Calculated properties

Formula	Space group	Case	Method	Result	experiment
BaSr2Zn3O6	C2	-	PBEsol	K_0 97 GPa	-
tetragonal Sr2TiO3F2(100)	P4/nmm	film 7.5 angstroms in thickness	r2SCAN	calculated bandgap 3.7 eV	bulk Sr2TiO3F2 (P4/nmm): band gap = 3.36 eV (powder, 295 K, diffuse reflectance)
orthorhombic AgNi2GaF8(010)	Cmmm	film 10.1 angstroms in thickness	PBEsol	electron affinity (EA) 5.9 eV	-
orthorhombic LaCoC2	Amm2	ruthenium-for-cobalt substitution (Ru_Co), substituted fraction x = 1/8	r2SCAN+rVV10	energy of substitution 0.4 eV	-